{"compound": "Ge2BiSb3Te8", "space_group": "Cm", "system": "tin substituting for antimony (site 2 of 3), 1 of 9 replaced", "method": "DFT-LDA", "calculated widest DOS gap near the Fermi level E_F [eV]": 0.236, "calculated HOMO-LUMO gap [eV]": 0.000}
{"compound": "ScSbSeTe2", "space_group": "P1", "system": "neutral Sc vacancy (site 3 of 3), 30-atom cell", "method": "rVV10", "remark": "doubtful: the cell, or its vacuum, may be too small for this result", "calculated widest DOS gap near the Fermi level E_F [eV]": 0.282}
{"compound": "lead(II) titanate", "space_group": "C2/c", "system": "sulfur substituting for oxygen (site 2 of 3), 1 of 24 replaced", "method": "HSE06 hybrid DFT", "calculated widest DOS gap near the Fermi level E_F [eV]": 3.803, "calculated HOMO-LUMO gap [eV]": 3.803}
{"compound": "Ga2AlB2P5", "space_group": "Cm", "method": "HSE06 hybrid DFT", "calculated widest DOS gap near the Fermi level E_F [eV]": 1.407, "calculated HOMO-LUMO gap [eV]": 1.407}
{"compound": "α-strontium metatantalate", "system": "rhenium substituting for tantalum, 1 of 8 replaced", "method": "r2SCAN meta-GGA", "calculated widest DOS gap near the Fermi level E_F [eV]": 1.945, "calculated HOMO-LUMO gap [eV]": 0.306, "measured": "undoped SrTa2O6 (Pnma): band gap = 4.4 eV (powder, diffuse-reflection absorption spectroscopy)"}
{"compound": "lanthanum sesquioxide", "space_group": "R-3c", "system": "nitrogen substituting for oxygen, 1 of 18 replaced", "method": "r2SCAN+D4", "calculated widest DOS gap near the Fermi level E_F [eV]": 2.456, "calculated HOMO-LUMO gap [eV]": 1.046, "measured": "undoped La2O3 (P-3m1): band gap = 6.0 eV (approximate)"}
{"compound": "ordered TiPtGe0.4Si0.6", "space_group": "Imm2", "system": "hafnium substituting for titanium (site 1 of 3), doped with 20% hafnium", "method": "GW (G₀W₀@PBEsol)", "calculated widest DOS gap near the Fermi level E_F [eV]": 1.387, "calculated HOMO-LUMO gap [eV]": 1.387}
{"compound": "UBa2Na2O2S4", "space_group": "P-1", "method": "DD-r2SCANH", "calculated widest DOS gap near the Fermi level E_F [eV]": 3.190, "calculated HOMO-LUMO gap [eV]": 3.190}
{"compound": "wolframite-type scandium orthotantalate", "space_group": "P2/c", "system": "aluminum substituting for tantalum, 1 of 4 replaced", "method": "r2SCAN+D3(BJ)", "calculated widest DOS gap near the Fermi level E_F [eV]": 3.456, "calculated HOMO-LUMO gap [eV]": 0.611}
{"compound": "strontium bismuth sulfide SrBi2S4", "space_group": "Cmcm", "method": "HSE06 hybrid DFT", "calculated widest DOS gap near the Fermi level E_F [eV]": 1.576, "calculated HOMO-LUMO gap [eV]": 1.576}
{"compound": "magnesium cadmium zinc oxide MgCdZnO3", "space_group": "P-4m2", "system": "chlorine substituting for oxygen (next to 2 Cd and 2 Zn), 1 of 24 replaced", "method": "PBEsol+D3(BJ)", "calculated widest DOS gap near the Fermi level E_F [eV]": 0.796, "calculated HOMO-LUMO gap [eV]": 0.000}
{"compound": "Mg2Cd2ZnTe5", "space_group": "Cm", "method": "DFT (PBEsol)", "calculated widest DOS gap near the Fermi level E_F [eV]": 1.041, "calculated HOMO-LUMO gap [eV]": 1.041}